DFT results

Ni5CuBi2 in Amm2; GGA-PBEsol (remark: doubtful: it includes the strain energy of another functional's geometry); formation energy: 0.14 eV/atom
MgGeSb$_2$ in Pna2$_1$, No. 33; PET-OMat-S+D3(BJ) (machine-learned potential); formation energy: 0.01 eV/atom
LuPbAsI$_2$ in P$\bar{6}$m2, No. 187; rVV10; lowest optical phonon at the zone centre (negative if imaginary): -65.32 cm⁻¹
ZrRu$_3$Si$_2$Ge$_2$ in Pm, No. 6; GGA-PBE; formation energy: -0.35 eV/atom
PbSrHfZrO$_6$ in F$\bar{4}$3m, No. 216; GGA-PBEsol; formation energy: -2.93 eV/atom
GeSi3 in P3m1; GGA-PBE (remark: without LO-TO splitting); highest zone-center phonon: 484 cm-1 [experimental value: Si0.75Ge0.25 (diamond-type random alloy, Fd-3m): highest zone-centre phonon 502 cm⁻¹ (film, 300 K, Raman scattering)]
TiMoS$_5$ in Pmn2$_1$, No. 31, under an applied pressure of 3 GPa; PET-MAD-S 1.6 (machine-learned potential); volume: 20.9 Å³/atom
AgCu2Sn in Pm, -0.8% uniaxial strain along [010]; DFT-LDA; volume: 14.8 Å³/atom
MgAg2In in Fm-3m, -1.5% uniaxial strain along [111]; GGA-PBE; volume: 19.2 Å³/atom
NbSnS2Se2 in Cm; PBE+D3(BJ); density: 5.155 g/cm³; mean distance to the nearest neighbour: 2.541 Å; lattice constant a: 12.52 Å; lattice constant b: 3.548 Å; lattice constant c: 6.522 Å; β of the conventional cell: 105.3 °
La$_3$Sn in Pm$\bar{3}$m, No. 221; PET-OMAD-S (machine-learned potential); shear modulus (Hill average): 20.70 GPa; Young's modulus (Hill average): 54.15 GPa; elastic constant C11: 67.55 GPa; elastic constant C12: 36.65 GPa; elastic constant C44: 25.19 GPa; Poisson's ratio (Hill average): 0.308
SrTiO$_3$ in P4mm, No. 99; GW (G0W0@PBE); calculated band gap: 3.39 eV [experimental value: SrTiO3 (perovskite, Pm-3m): band gap 3.25 eV (ellipsometry)]
HfWCN in P3m1, No. 156; rev-vdW-DF2; density of states within about 0.2 eV of the Fermi level: 0.342 states/eV per atom; mean Fermi velocity: 4.107 10⁵ m/s
Hf6NiSb2 in P-62m, -1% biaxial strain in the (0001) plane; PET-OMat-S (machine-learned potential); volume: 20.6 Å³/atom
YAl$_3$O$_6$ in R3, No. 146, +2.4% [0001] uniaxial strain; GGA-PBEsol; energy relative to the unstrained cell: 4.437 meV/atom; uniaxial stress, positive in tension: 6.460 GPa
Rb$_4$HCl$_3$ in P4/mmm, No. 123, ε$_{biax}$ = -1% in the (100) plane; PBEsol+D3; energy relative to the unstrained cell: 0.569 meV/atom; mean in-plane stress, positive in tension: -0.280 GPa
cotunnite (PbCl$_2$); GGA-PBEsol (remark: doubtful); electron effective mass: 0.73 m_e
Ta3Ti2C3Si2 in R3m; PET-OMAD-S (machine-learned potential); shear modulus (Hill average): 46.79 GPa; Young's modulus (Hill average): 129.8 GPa; elastic constant C11: 283.4 GPa; elastic constant C12: 126.4 GPa; elastic constant C13: 151.9 GPa; elastic constant C33: 314.0 GPa
RuCoNiSi$_6$ in Imm2, No. 44; GGA-PBEsol; volume: 13.4 Å³/atom
W2MoS3Se3 in Cm, -0.75% biaxial strain in the (001) plane; GFN1-xTB (tight binding); energy relative to the unstrained cell: 1.290 meV/atom; mean in-plane stress, positive in tension: -1.548 GPa
RuCuTi$_2$ in P4/mmm, No. 123; PET-OMat-S (machine-learned potential); volume: 14.6 Å³/atom
cesium cadmium fluoride (CsCdF₃) in Pm3̄m; DFT-LDA; density: 5.989 g/cm³; mean distance to the nearest neighbour: 2.369 Å; lattice constant a: 4.376 Å; mean distance from the Cd site to its 6 nearest neighbours: 2.188 Å [experimental value: density 5.639 g/cm³ (perovskite (cubic), 298 K, X-ray), a = 4.467 Å (cubic perovskite, 300 K, synchrotron powder x-ray diffraction)]
cubic TiS$_2$; GFN1-xTB (tight binding); lowest optical phonon at the zone centre (negative if imaginary): 23.28 cm⁻¹
ordered WGe$_{0.5}$Si$_{1.5}$ in Imma, No. 74, under an applied pressure of 1.5 GPa; PET-OMat-S (machine-learned potential); volume: 14.0 Å³/atom